Calculated properties

Hf4GaSi(332) surface (space group No. 124); r²SCAN; vacuum work function 4.13 eV
NaPtGe3 (space group No. 107); r2SCAN with the coupling to phonons; γ (r2SCAN) 8.56 mJ/(mol K²)
Tl2TiO3 (space group No. 62); Boltzmann equation in r2SCAN; off-diagonal share of the lattice thermal conductivity at room temperature from r2SCAN Boltzmann transport 24.42 %; κ_L,max/κ_L,min at room temperature (r2SCAN, BTE) 1.82; lattice thermal conductivity along the least conductive direction at room temperature (BTE, r2SCAN) 0.82 W m⁻¹ K⁻¹; r2SCAN Boltzmann-equation mean phonon linewidth relative to frequency at room temperature 6.11 %; κ_l,avg at room temperature (r²SCAN) 1.04 W m⁻¹ K⁻¹
orthorhombic lanthanum titanium trioxide(010) surface; r2SCAN+rVV10; surface energy σ 1.60 J/m²
Li2MgSiS4 (space group No. 31), temperature: 300; GGA-PBEsol; maximum directional κ_lat at room temperature from the phonon BTE with PBEsol force constants 8.61 W m⁻¹ K⁻¹; κ_l,avg (300 K, isotopically pure, BTE, PBEsol) 7.39 W m⁻¹ K⁻¹; 4ph share of the total scattering rate of heat-carrying phonons in a PBEsol phonon BTE calculation at room temperature 13.6 %; phonon mean free path at 50% cumulative lattice thermal conductivity at room temperature (BTE, PBEsol) 68.4 nm; κ_lat (a axis, 300 K, PBEsol BTE) 8.60 W m⁻¹ K⁻¹; lattice thermal conductivity along the b axis at room temperature from the Boltzmann transport equation with PBEsol 4.63 W m⁻¹ K⁻¹
Co2P3O10 (space group P-1); r2SCAN+U; r2SCAN+U BTE phonon MFP at 50% thermal conductivity accumulation at room temperature 10.7 nm; four-phonon contribution to the total scattering rate of heat-carrying phonons at room temperature (BTE, r2SCAN+U) 26.8 %
ZnMnGeO4 (space group No. 62); HSE; highest zone-centre vibrational wavenumber from HSE06, excluding the LO shift 783 cm⁻¹; IR intensity of the strongest mode (HSE06) 553 km/mol per formula unit; volume-normalized sum of all IR mode intensities calculated with HSE06 46.38 km/mol per Å³; relative contribution of the most intense peak to the total infrared intensity at the HSE06 level 14 %
HfRhSn (space group P-62c), (10-11) surface; r²SCAN; surface energy σ 1.56 J/m²
Fe6Ti4O15 (space group P-1); HSE06, on the structure from r2SCAN+U, of the electrons alone, at long wavelengths; optical anisotropy Δn 0.354; refr. index 2.456
CaCo2As2(102) surface (space group No. 139); r²SCAN; vacuum work function 4.30 eV
ZnBe2Te3 (space group Imm2), temperature: 300; r²SCAN; phonon thermal conductivity κ_ph in the direction where it is highest, from the Boltzmann equation with r2SCAN at room temperature 23.85 W m⁻¹ K⁻¹; direction-averaged phonon thermal conductivity of the isotopically pure crystal at room temperature from the Boltzmann transport equation with r2SCAN 22.42 W m⁻¹ K⁻¹; proportion of heat-carrying phonon scattering due to four-phonon interactions in an r2SCAN BTE calculation at room temperature 8.0 %; MFP below which phonons contribute 50% of κ_lat at room temperature (r²SCAN, BTE) 146.4 nm; r2SCAN phonon thermal conductivity in the a direction at room temperature from Boltzmann transport theory 23.85 W m⁻¹ K⁻¹; lattice contribution to the thermal conductivity along b at room temperature (Boltzmann transport, r2SCAN meta-GGA) 18.08 W m⁻¹ K⁻¹
Cs2Pd3S4 (space group No. 69); HSE; average volume per atom 27.6 Å³/atom [measured: Cs2Pd3S4 (C2/m): volume 25.94 Å³/atom (diffraction)]
Mg3SeS2 (space group No. 9); r2SCAN+rVV10; r2SCAN phonon thermal conductivity in the a direction at room temperature from Boltzmann transport theory 13.63 W m⁻¹ K⁻¹; lattice contribution to the thermal conductivity along b at room temperature (Boltzmann transport, r2SCAN meta-GGA) 11.58 W m⁻¹ K⁻¹; lattice thermal conductivity along [001] at room temperature obtained by solving the BTE with r2SCAN force constants 13.60 W m⁻¹ K⁻¹; MFP below which phonons contribute 50% of κ_lat at room temperature (r²SCAN, BTE) 98.7 nm; direction-averaged phonon thermal conductivity of the isotopically pure crystal at room temperature from the Boltzmann transport equation with r2SCAN 13.40 W m⁻¹ K⁻¹; proportion of heat-carrying phonon scattering due to four-phonon interactions in an r2SCAN BTE calculation at room temperature 9.0 %
HfNbInC(0001) surface (space group No. 186); r²SCAN; surface energy σ 1.92 J/m²
LaRhTeO6 (space group No. 149), temperature: 300; r2SCAN+rVV10; lattice thermal conductivity along [001] at room temperature obtained by solving the BTE with r2SCAN force constants 7.01 W m⁻¹ K⁻¹
PrGaTe2 (space group Cmcm), (010) surface; r2SCAN+rVV10; vacuum work function 4.45 eV